GGA-PBEsol predicts that Ru<sub>2</sub>CeCaO<sub>6</sub> [#155] (P = 2 GPa) has a lattice constant a of 5.607 Å, a lattice constant c of 12.41 Å, a density of 7.052 g/cm³ and a mean distance to the nearest neighbour of 2.048 Å.

GGA-PBE gives CuAg<sub>2</sub>Co [#187] (biaxial ε<sub>∥</sub> = -0.5%, (0001) plane) a lattice constant a of 2.745 Å, a lattice constant c of 9.031 Å, a density of 9.533 g/cm³, a mean distance to the nearest neighbour of 2.745 Å, a shortest distance from Co to its first shell of neighbours of 2.745 Å and a longest distance from Co to its first shell of neighbours of 2.759 Å.

r2SCAN+D3(BJ) gives Ge<sub>2</sub>SiC [#187] a lattice constant a of 3.655 Å, a lattice constant c of 7.572 Å, a density of 3.513 g/cm³, a mean distance to the nearest neighbour of 2.110 Å, a shortest distance from Ge to its first shell of neighbours of 2.110 Å and a longest distance from Ge to its first shell of neighbours of 2.110 Å.

GGA-PBEsol predicts that barium manganite [#186] (ferromagnetically ordered) has a lattice constant a of 5.641 Å, a lattice constant c of 4.862 Å, a density of 5.956 g/cm³ and a mean distance to the nearest neighbour of 2.083 Å. Experimentally, BaMnO3 (P63mc) has a = 5.7, c = 4.816 Å (powder X-ray diffraction). Experimentally, BaMnO3 (α, BaNiO3 type, P63mc) has a density of 6.06 g/cm³ (pycnometry).

GGA-PBE gives In4Te2SeS [Cm] (-0.75% biaxial strain in the (100) plane) a lattice constant a of 11.88 Å, a lattice constant b of 6.924 Å, a lattice constant c of 8.289 Å, a density of 5.555 g/cm³, a mean distance to the nearest neighbour of 2.810 Å and a shortest distance from Se to its first shell of neighbours of 2.659 Å.

PBE+D3(BJ) gives PtNbSe<sub>4</sub> [#10] (P = 6 GPa) a lattice constant a of 5.388 Å, a lattice constant b of 3.556 Å, a lattice constant c of 6.048 Å, a density of 8.657 g/cm³, a mean distance to the nearest neighbour of 2.535 Å and a shortest distance from Nb to its first shell of neighbours of 2.534 Å.

GGA-PBEsol predicts that Ti<sub>2</sub>TaZrSi<sub>4</sub> [#25] (P = 3 GPa) has a lattice constant a of 3.619 Å, a lattice constant b of 7.527 Å, a lattice constant c of 4.419 Å, a density of 6.625 g/cm³, a mean distance to the nearest neighbour of 2.581 Å and a shortest distance from Ta to its first shell of neighbours of 2.663 Å.

GGA-PBE gives a two-dimensional structure of tantalum disulfide a lattice constant a of 3.380 Å, a mean distance to the nearest neighbour of 2.480 Å and a height between the outermost atoms of 3.061 Å.

GGA-PBEsol gives Sn<sub>2</sub>GeSiO<sub>8</sub> [#65] a lattice constant a of 6.362 Å, a lattice constant b of 6.491 Å, a lattice constant c of 6.021 Å, a density of 6.226 g/cm³, a mean distance to the nearest neighbour of 1.865 Å and a shortest distance from Si to its first shell of neighbours of 1.787 Å.

r²SCAN predicts that SnCdCu<sub>2</sub>O<sub>4</sub> [#12] (biaxial ε<sub>∥</sub> = -0.75%, (001) plane) has a lattice constant a of 11.70 Å, a lattice constant b of 3.234 Å, a lattice constant c of 5.953 Å, a density of 6.306 g/cm³, a mean distance to the nearest neighbour of 1.912 Å and a shortest distance from Sn to its first shell of neighbours of 2.040 Å.

GGA-PBE predicts that L12 Pt3Sn [Pm-3m] (at 4 GPa) has a lattice constant a of 4.035 Å, a density of 17.80 g/cm³, a mean distance to the nearest neighbour of 2.853 Å, a shortest distance from Pt to its first shell of neighbours of 2.853 Å, a longest distance from Pt to its first shell of neighbours of 2.853 Å and a change in volume of -1.893 %. Measurements on Pt3Sn (L1_2, Pm-3m) at ambient pressure find a = 4.01 Å (298 K).

DFT-LDA predicts that a two-dimensional structure of NiSBr has a lattice constant a of 3.308 Å, a lattice constant b of 4.540 Å, a mean distance to the nearest neighbour of 2.258 Å and a height between the outermost atoms of 5.272 Å.

GGA-PBE predicts that sodium niobate [#160] (biaxial ε<sub>∥</sub> = -1.5%, (0001) plane) has a lattice constant a of 5.547 Å, a lattice constant c of 7.061 Å, a density of 4.339 g/cm³, a longest distance from O to its first shell of neighbours of 2.106 Å and a strain normal to the (0001) plane of 1.321 %. In experiments on unstrained NaNbO3 (Pbcm), the density is 4.57 g/cm³ (theoretical (X-ray) density).

GGA-PBE gives ZnMgO<sub>2</sub> [#166] a lattice constant a of 3.042 Å, a lattice constant c of 14.81 Å, a density of 5.108 g/cm³ and a mean distance to the nearest neighbour of 2.135 Å.

GGA-PBE predicts that TiZnCO [#160] (biaxial ε<sub>∥</sub> = +0.5%, (10-10) plane) has a lattice constant a of 3.410 Å, a lattice constant c of 15.31 Å, a density of 4.542 g/cm³, a mean distance to the nearest neighbour of 1.927 Å, a shortest distance from O to its first shell of neighbours of 2.021 Å and a longest distance from O to its first shell of neighbours of 2.026 Å.

GGA-PBE predicts that Fe<sub>2</sub>LuO<sub>4</sub> [#12] (biaxial ε<sub>∥</sub> = -2%, (001) plane) has a lattice constant a of 5.750 Å, a lattice constant b of 3.365 Å, a lattice constant c of 8.960 Å, a density of 6.900 g/cm³, a mean distance to the nearest neighbour of 1.985 Å and a shortest distance from Fe to its first shell of neighbours of 1.920 Å. As measured, Fe2LuO4 (C2/m) has a = 5.956, b = 3.437, c = 8.643 Å (synchrotron X-ray and neutron powder diffraction, on the paper's own axes).

GGA-PBEsol gives Na2TaNbO6 [P4/mmm] (-1.5% biaxial strain in the (001) plane) a lattice constant a of 3.885 Å, a lattice constant c of 7.927 Å, a density of 5.771 g/cm³, a mean distance to the nearest neighbour of 2.110 Å, a shortest distance from Na to its first shell of neighbours of 2.747 Å and a longest distance from Na to its first shell of neighbours of 2.791 Å.

GGA-PBEsol predicts that ZrAl<sub>2</sub>SrO<sub>6</sub> [#155] has a lattice constant a of 5.261 Å, a lattice constant c of 12.75 Å, a density of 5.360 g/cm³ and a mean distance to the nearest neighbour of 1.956 Å.

GGA-PBEsol predicts that Ni<sub>2</sub>PdSi<sub>6</sub> [#139] (P = 4.5 GPa) has a lattice constant a of 3.794 Å, a lattice constant c of 16.98 Å, a density of 5.329 g/cm³, a mean distance to the nearest neighbour of 2.338 Å and a mean distance from the Pd site to its 8 nearest neighbours of 2.461 Å.

PBE+D3(BJ) predicts that nevskite (bismuth monoselenide) (biaxial ε<sub>∥</sub> = -3%, (0001) plane) has a lattice constant a of 4.095 Å, a lattice constant c of 23.49 Å, a density of 8.411 g/cm³, a mean distance to the nearest neighbour of 2.913 Å, a shortest distance from Se to its first shell of neighbours of 2.847 Å and a longest distance from Se to its first shell of neighbours of 3.067 Å. In the lab, unstrained BiSe (P-3m1) shows a = 5.99 Å (298 K). In the lab, unstrained BiSe (hexagonal, P-3m1) shows a density of 8.4 g/cm³.

PBE+U gives VRbF<sub>5</sub> [#26] a lattice constant a of 5.770 Å, a lattice constant b of 7.931 Å and a lattice constant c of 10.46 Å.

GGA-PBEsol gives Al3P2As [C222] (+1.6% biaxial strain in the (001) plane) a lattice constant a of 5.628 Å, a lattice constant b of 16.88 Å, a lattice constant c of 5.447 Å, a density of 2.796 g/cm³, a mean distance to the nearest neighbour of 2.399 Å and a shortest distance from Al to its first shell of neighbours of 2.386 Å.

GGA-PBE gives CuYAs<sub>2</sub> [#129] a lattice constant a of 3.917 Å, a lattice constant c of 9.884 Å, a density of 6.620 g/cm³ and a mean distance to the nearest neighbour of 2.690 Å. When it is measured, a = 3.888, c = 9.881 Å (293 K, diffraction).

r²SCAN predicts that MoW<sub>2</sub>O<sub>9</sub> [#164] (ε_[0001] = -1.5%, uniaxial) has a lattice constant a of 5.408 Å, a lattice constant c of 6.487 Å, a density of 6.139 g/cm³, a mean distance to the nearest neighbour of 1.897 Å, a shortest distance from Mo to its first shell of neighbours of 1.894 Å and a longest distance from Mo to its first shell of neighbours of 1.894 Å.

DFT-LDA predicts that BaFCl [#216] (P = 4 GPa) has a lattice constant a of 6.578 Å, a density of 4.475 g/cm³ and a mean distance to the nearest neighbour of 2.848 Å. As measured, BaFCl (phase not stated) at ambient pressure has a density of 4.51 g/cm³ (291 K, tetragonal).

r²SCAN gives Ru<sub>6</sub>MoNb [#123] a lattice constant a of 3.853 Å, a lattice constant c of 7.712 Å, a density of 11.54 g/cm³, a mean distance to the nearest neighbour of 2.700 Å, a shortest distance from Ru to its first shell of neighbours of 2.692 Å and a longest distance from Ru to its first shell of neighbours of 2.760 Å.

GGA-PBEsol predicts that a sheet of VTaAs2Br2 has a lattice constant a of 3.379 Å, a lattice constant b of 5.834 Å, a mean distance to the nearest neighbour of 2.523 Å, a height between the outermost atoms of 3.375 Å, a shortest distance from V to its first shell of neighbours of 2.482 Å and a longest distance from V to its first shell of neighbours of 2.585 Å.

GGA-PBE predicts that CdPbSTe [#123] (P = 0.5 GPa) has a lattice constant a of 4.399 Å, a lattice constant c of 5.857 Å, a density of 7.022 g/cm³, a mean distance to the nearest neighbour of 2.929 Å, a shortest distance from Cd to its first shell of neighbours of 2.929 Å and a longest distance from Cd to its first shell of neighbours of 3.110 Å.

GGA-PBEsol predicts that PbAg<sub>2</sub>AsI [#156] (biaxial ε<sub>∥</sub> = -0.75%, (0001) plane) has a lattice constant a of 4.385 Å, a lattice constant c of 7.974 Å, a density of 7.813 g/cm³, a mean distance to the nearest neighbour of 2.715 Å, a shortest distance from I to its first shell of neighbours of 2.938 Å and a longest distance from I to its first shell of neighbours of 3.581 Å.

GGA-PBE gives Cd<sub>4</sub>SeTe<sub>3</sub> [#156] (biaxial ε<sub>∥</sub> = +1%, (0001) plane) a lattice constant a of 4.653 Å, a lattice constant c of 14.96 Å, a density of 5.398 g/cm³, a mean distance to the nearest neighbour of 2.807 Å, a shortest distance from Cd to its first shell of neighbours of 2.693 Å and a longest distance from Cd to its first shell of neighbours of 2.875 Å.

PBE+U predicts that Mn<sub>17</sub>Gd<sub>2</sub>C<sub>3</sub> [#166] has a lattice constant a of 8.594 Å and a lattice constant c of 12.50 Å.

GGA-PBEsol gives hafnium oxide [#29] (biaxial ε<sub>∥</sub> = +1.5%, (001) plane) a lattice constant a of 5.309 Å, a lattice constant b of 5.101 Å, a lattice constant c of 4.997 Å, a density of 10.33 g/cm³, a mean distance to the nearest neighbour of 2.080 Å and a shortest distance from O to its first shell of neighbours of 2.054 Å. Experimentally, unstrained HfO2 (phase not stated) has a density of 10.108 g/cm³ (X-ray diffraction).